DFT results

HSE06@PBE gives a 2D sheet of ReSSe (space group P-1, #2) (2-layer) a CBM depth below vacuum of 3.73 eV.

HSE06@PBE predicts that a thin film exposing the (11-20) face of ZnSiCS (approximately 8 Å thick, indexed in the ordered unit cell, with Se on the outermost S sites) has a CBM depth below vacuum of 3.58 eV.

rev-vdW-DF2 predicts that a 2D sheet of ordered Sn0.5Ge0.5Se (space group Pmc21, #26) (1 layer thick) (remark: doubtful) has a CBM depth below vacuum of 3.45 eV.

DFT-HSE06 gives P substituting for C in a sheet of C (1 in 32) a CBM depth below vacuum of 3.82 eV.

HSEsol predicts that NaLi2Sc3N3Cl3(010) surface (space group Cm, #8) (10.0 Å thin film) has a CBM depth below vacuum of 1.77 eV.

PBEsol+U gives TiO2(001) surface (space group Pnma, #62) (18.0 Å thin film) a CBM depth below vacuum of 3.53 eV. Experiment gives TiO2 (phase not stated) an electron affinity of 4 eV.

HSE06@PBE predicts that a 2D sheet of monoclinic InSe (2-layer) has a CBM depth below vacuum of 3.74 eV. When InSe (layered, R3m) is measured, the electron affinity is 4.45 eV (few layers).

DFT-r2SCAN gives HgP4(010) surface (space group P21/c, #14) (13.0 Å thin film) a CBM depth below vacuum of 4.40 eV.

TPSS gives the (11-20) surface of Mg2PCl (space group P3m1) (9.9 Å film) a CBM depth below vacuum of 3.31 eV.

DFT-PBEsol predicts that ordered In0.4Al0.6P(100) surface (space group Imm2, #44) (8.0 Å thin film) has a CBM depth below vacuum of 4.24 eV.

RPBE+D3 gives the (0001) facet of low quartz (SiO2) (7.4 Å thin film) a CBM depth below vacuum of 4.66 eV. As measured, SiO2 (amorphous) has an electron affinity of 0.9 eV (300 K, approximate).

DFT-PBEsol gives MgO(001) surface (6.3 Å thin film) a CBM depth below vacuum of 1.74 eV. Experiment gives MgO (Fm-3m) an electron affinity of 1.2 eV.

DFT-r2SCAN predicts that Cu2O(111) surface (space group Pn-3m, #224) (4.9 Å thin film) has a CBM depth below vacuum of 4.32 eV. When Cu2O (cuprite, Pn-3m) is measured, the electron affinity is 3.1 eV (300 K, approximate).

rev-vdW-DF2 gives a 2D sheet of alpha-GeSe (3-layer) a CBM depth below vacuum of 3.84 eV. Measurements on GeSe (Pnma) find an electron affinity of 4.27 eV (ionisation energy less the band gap).

DFT-PBE predicts that a thin film exposing the (110) face of HfSnS4 (approximately 8 Å thick, {100} in cubic notation) has a CBM depth below vacuum of 5.34 eV.

DFT (LDA) predicts that Cs6O2ICl(11-20) surface (space group P-6m2, #187) (8.1 Å thin film) has a CBM depth below vacuum of 1.44 eV.

r2SCAN+rVV10 gives the (110) surface of PbSn4Se5 (space group I4/mmm) (9.0 Å film) a CBM depth below vacuum of 3.78 eV.

DFT-PBEsol gives ordered Sn0.5Ge0.5(11-20) surface (space group R-3m, #166) (hydrogen-terminated film, 8.8 Å thick) a CBM depth below vacuum of 4.09 eV.

DFT-PBE gives a neutral Se vacancy defect (VSe) (6-fold site) in a sheet of Sc2Se2Te (cell size N_atoms = 35) (remark: doubtful) a CBM depth below vacuum of 4.84 eV.

HSE06@PBE predicts that t-ZrO2(100) surface (10.8 Å thin film) has a CBM depth below vacuum of 1.61 eV. In experiments on ZrO2 (phase not stated), the electron affinity is 2.4 eV.

PBE+D3(BJ) gives the (11-20) surface of Ga2BAs3 (space group P3m1) (5.8 Å film) a CBM depth below vacuum of 4.92 eV.

DFT (LDA) gives a 2D sheet of Janus SnSSe (space group P3m1, #156) (4-layer) (remark: doubtful) a CBM depth below vacuum of 6.54 eV.

rev-vdW-DF2 predicts that a sheet of SnGeSeTe (space group Pm) (1 layer) (remark: doubtful) has a CBM depth below vacuum of 3.61 eV.

PBEsol+D3 predicts that a 2D sheet of InOCl (space group Pmmn, #59) (2-layer) has a CBM depth below vacuum of 5.20 eV.

DFT-r2SCAN gives a 2D sheet of SnSe2 a CBM depth below vacuum of 5.31 eV.

DFT-PBEsol gives a 2D sheet of PtS2 a CBM depth below vacuum of 4.55 eV.

DFT-PBE gives the (001) surface of ZnAs (space group Pbca) (7.6 Å film) a CBM depth below vacuum of 3.88 eV.

DFT-r2SCAN predicts that rhombohedral GeTe(11-20) surface (8.5 Å thin film) has a CBM depth below vacuum of 4.07 eV. In experiments on GeTe (R3m), the electron affinity is 4.2 eV (2e+20 carriers per cm³, from Al-Al2O3-GeTe junction, tunnelling).

HSE06@PBE gives a sheet of In5GaTe2Se4 a CBM depth below vacuum of 3.97 eV.

DFT-PBE gives CaCN2(11-20) surface (space group R-3m, #166) (7.4 Å thin film) a CBM depth below vacuum of 1.69 eV.

HSE06@PBE gives MgSiO3(100) surface (space group C2/m, #12) (10.3 Å thin film) a CBM depth below vacuum of 2.88 eV.

DFT-PBE predicts that the (010) surface of NbVO5 (space group Cm) (9.3 Å film) has a CBM depth below vacuum of 5.00 eV.